DFT results

Calculations on ordered Ta0.5Nb0.5N (P-6m2) (P-6m2 chemical order, 25% hetero-pairs) with DFT-PBEsol yield a density of 12.02 g/cm³, a mean distance to the nearest neighbour of 2.189 Å, a lattice constant a of 2.951 Å and a lattice constant c of 22.12 Å.
With DFT (r2SCAN), we obtain for Nb2CN (Fd-3m) a density of 7.950 g/cm³, a mean distance to the nearest neighbour of 2.203 Å and a lattice constant a of 8.912 Å.
With DFT-PBE, we obtain for GaAgCs2F6 (Fm-3m) a density of 5.098 g/cm³, a mean distance to the nearest neighbour of 2.264 Å, a lattice constant a of 8.988 Å and a mean distance from the Ag site to its 6 nearest neighbours of 2.534 Å.
With DFT-PBE, we obtain for Ti2NbZrO8 (C222) a density of 4.384 g/cm³, a mean distance to the nearest neighbour of 1.995 Å, a lattice constant a of 5.550 Å, a lattice constant b of 10.03 Å, a lattice constant c of 5.548 Å and a mean distance from the Nb site to its 6 nearest neighbours of 2.003 Å.
Calculations on AgW4 (I4/m) with DFT-PBE yield a density of 17.00 g/cm³, a mean distance to the nearest neighbour of 2.746 Å, a lattice constant a of 7.170 Å, a lattice constant c of 3.205 Å and a mean distance from the Ag site to its 8 nearest neighbours of 2.854 Å.
Calculations on SnTe (Cmcm) with rev-vdW-DF2 yield a density of 6.428 g/cm³, a mean distance to the nearest neighbour of 2.946 Å, a lattice constant a of 4.512 Å, a lattice constant b of 12.38 Å, a lattice constant c of 4.558 Å and a mean distance from the Te site to its 5 nearest neighbours of 3.156 Å. Experiment gives SnTe (cubic, Fm-3m) a density of 6.45 g/cm³.
Calculations on hafnium(IV) telluride (HfTe2) (P-3m1) with PBE+D3(BJ) yield a density of 8.402 g/cm³, a mean distance to the nearest neighbour of 2.870 Å, a lattice constant a of 3.882 Å, a lattice constant c of 6.567 Å and a mean distance from the Hf site to its 6 nearest neighbours of 2.870 Å. Experiment gives HfTe2 (P-3m1) a = 3.95, c = 6.69 Å (1T).
Calculations on ordered ScBr1.5I1.5 (P-6) with DFT-PBE yield a density of 3.076 g/cm³, a mean distance to the nearest neighbour of 2.808 Å, a lattice constant a of 10.96 Å, a lattice constant c of 3.682 Å and a mean distance from the Sc site to its 9 nearest neighbours of 3.252 Å.
With DFT-PBE, we obtain for ordered In0.5Ga0.5As (P3m1) a density of 5.199 g/cm³, a mean distance to the nearest neighbour of 2.556 Å, a lattice constant a of 4.210 Å, a lattice constant c of 13.91 Å and a mean distance from the As site to its 4 nearest neighbours of 2.590 Å.
Calculations on Mo2ReNbS8 (P-6m2) with rVV10 yield a density of 5.323 g/cm³, a mean distance to the nearest neighbour of 2.450 Å, a lattice constant a of 3.278 Å, a lattice constant c of 24.39 Å and a mean distance from the Re site to its 6 nearest neighbours of 2.418 Å.
Calculations on Zr3SiGe2O12 (P2) with DFT-PBE yield a density of 2.946 g/cm³, a mean distance to the nearest neighbour of 1.778 Å, a lattice constant a of 5.772 Å, a lattice constant b of 6.271 Å, a lattice constant c of 9.960 Å and a β of the conventional cell of 92.73 °.
With DFT-PBE, we obtain for Ir3La7 (P63mc) a density of 8.643 g/cm³, a mean distance to the nearest neighbour of 2.921 Å, a lattice constant a of 10.22 Å, a lattice constant c of 6.575 Å and a mean distance from the Ir site to its 6 nearest neighbours of 2.976 Å. As measured, it has a = 10.235, c = 6.473 Å (D10_2).
With DFT-PBEsol, we obtain for Ni2ZnHgSb4 (P-3m1) a density of 8.795 g/cm³, a mean distance to the nearest neighbour of 2.619 Å, a lattice constant a of 4.234 Å, a lattice constant c of 21.17 Å and a mean distance from the Ni site to its 8 nearest neighbours of 2.650 Å.
With DFT-PBEsol, we obtain for Sc3GaN4 (C2/c) a density of 5.028 g/cm³, a mean distance to the nearest neighbour of 2.191 Å, a lattice constant a of 6.252 Å, a lattice constant b of 12.51 Å, a lattice constant c of 5.384 Å and a β of the conventional cell of 125.1 °.
With DFT (r2SCAN), we obtain for AlSnTe2 (P4/mmm) a density of 5.767 g/cm³, a mean distance to the nearest neighbour of 3.051 Å, a lattice constant a of 4.350 Å, a lattice constant c of 6.102 Å and a mean distance from the Al site to its 6 nearest neighbours of 3.067 Å.
Calculations on NiCo4Mn3 (Amm2) with DFT-PBEsol yield a density of 9.508 g/cm³, a mean distance to the nearest neighbour of 2.389 Å, a lattice constant a of 3.873 Å, a lattice constant b of 4.884 Å, a lattice constant c of 8.482 Å and a mean distance from the Mn site to its 12 nearest neighbours of 2.422 Å.
With DFT-PBEsol, we obtain for Fe3LaO6 (P3m1) (remark: not the ground state) a density of 5.426 g/cm³, a mean distance to the nearest neighbour of 1.993 Å, a lattice constant a of 3.422 Å and a mean distance from the Fe site to its first shell of neighbours of 2.061 Å.
With DFT-PBEsol, we obtain for nickel disilicide (NiSi2) (Fm-3m) (uniaxial [001] strain of +2.4%) a density of 4.852 g/cm³, a mean distance to the nearest neighbour of 2.338 Å, a shortest distance from Si to its first shell of neighbours of 2.338 Å, a longest distance from Si to its first shell of neighbours of 2.338 Å and a mean transverse strain of -0.956 %. Measurements on unstrained NiSi2 (Fm-3m) find a density of 4.83 g/cm³.
Calculations on H12CrP4Cl2I (C2/m) with DFT-PBEsol yield a density of 1.805 g/cm³, a mean distance to the nearest neighbour of 1.622 Å, a lattice constant a of 10.60 Å, a lattice constant b of 9.346 Å, a lattice constant c of 7.656 Å and a β of the conventional cell of 110.6 °.
With DFT-PBE, we obtain for α-NaFeO2-type potassium bismuth disulfide a density of 4.650 g/cm³, a mean distance to the nearest neighbour of 2.959 Å, a lattice constant a of 4.157 Å, a lattice constant c of 22.35 Å and a mean distance from the Bi site to its 6 nearest neighbours of 2.871 Å. Experimentally, it has a = 4.13, c = 22.095 Å (293 K, synchrotron powder diffraction).
Calculations on Fe2PdPt (P4mm) with DFT-PBE yield a density of 12.35 g/cm³, a mean distance to the nearest neighbour of 2.616 Å, a lattice constant a of 2.722 Å, a lattice constant c of 7.499 Å and a mean distance from the Fe site to its 12 nearest neighbours of 2.651 Å.
Calculations on Pb2PTaO6 (Amm2) with DFT-PBEsol yield a density of 8.463 g/cm³, a mean distance to the nearest neighbour of 1.894 Å, a lattice constant a of 8.161 Å, a lattice constant b of 5.758 Å, a lattice constant c of 6.032 Å and a mean distance from the P site to its 6 nearest neighbours of 2.130 Å.
With DFT (r2SCAN), we obtain for ordered Ba0.5Sr0.5HfO3 (P4/mmm) a density of 7.965 g/cm³, a mean distance to the nearest neighbour of 2.229 Å, a lattice constant a of 4.134 Å, a lattice constant c of 8.268 Å and a mean distance from the Hf site to its 6 nearest neighbours of 2.067 Å.
With PBE+D3(BJ), we obtain for MgP2TiS6 (C2) (remark: not the ground state) a density of 2.774 g/cm³, a mean distance to the nearest neighbour of 2.158 Å, a lattice constant a of 5.999 Å, a lattice constant b of 10.39 Å, a lattice constant c of 6.578 Å and a β of the conventional cell of 107.6 °.
Calculations on ordered Ga0.5Al0.5N (R3m) with DFT (LDA) yield a density of 4.842 g/cm³, a mean distance to the nearest neighbour of 1.893 Å, a lattice constant a of 3.116 Å, a lattice constant c of 15.26 Å and a mean distance from the Ga site to its 4 nearest neighbours of 1.926 Å.
Calculations on Mn3GaN (Pm-3m) with DFT-PBEsol yield a density of 7.986 g/cm³, a mean distance to the nearest neighbour of 2.017 Å, a lattice constant a of 3.725 Å and a mean distance from the Mn site to its 2 nearest neighbours of 1.862 Å. In the lab, it shows a = 3.888 Å (295 K).
Calculations on ordered In0.5Al0.25Ga0.25Sb (P3m1) with DFT-PBEsol yield a density of 5.317 g/cm³, a mean distance to the nearest neighbour of 2.706 Å, a lattice constant a of 4.467 Å, a lattice constant c of 14.70 Å and a mean distance from the Sb site to its 4 nearest neighbours of 2.744 Å.
Calculations on Zn3Ag3Ge2 (Pmm2) with DFT (r2SCAN) yield a density of 8.344 g/cm³, a mean distance to the nearest neighbour of 2.776 Å, a lattice constant a of 4.595 Å, a lattice constant b of 5.799 Å, a lattice constant c of 4.968 Å and a mean distance from the Ge site to its 12 nearest neighbours of 2.866 Å.
Calculations on HfSi3O8 (R3m) with DFT-PBEsol yield a density of 2.688 g/cm³, a mean distance to the nearest neighbour of 1.648 Å, a lattice constant a of 5.469 Å, a lattice constant c of 27.96 Å and a mean distance from the Hf site to its 4 nearest neighbours of 1.912 Å.
With DFT-PBEsol, we obtain for ReTiCa2O6 (Fm-3m) a density of 5.907 g/cm³, a mean distance to the nearest neighbour of 2.091 Å, a lattice constant a of 7.727 Å and a mean distance from the Ca site to its 12 nearest neighbours of 2.732 Å.
Calculations on lanthanum yttriate (LaYO3) (P3m1) with DFT-PBE yield a density of 6.000 g/cm³, a mean distance to the nearest neighbour of 2.334 Å, a lattice constant a of 3.816 Å, a lattice constant c of 6.054 Å and a mean distance from the Y site to its 4 nearest neighbours of 2.241 Å.
Calculations on NiAgCaP2 (I-4m2) with DFT-PBEsol yield a density of 5.592 g/cm³, a mean distance to the nearest neighbour of 2.469 Å, a lattice constant a of 4.034 Å, a lattice constant c of 9.803 Å and a mean distance from the Ca site to its 16 nearest neighbours of 3.117 Å.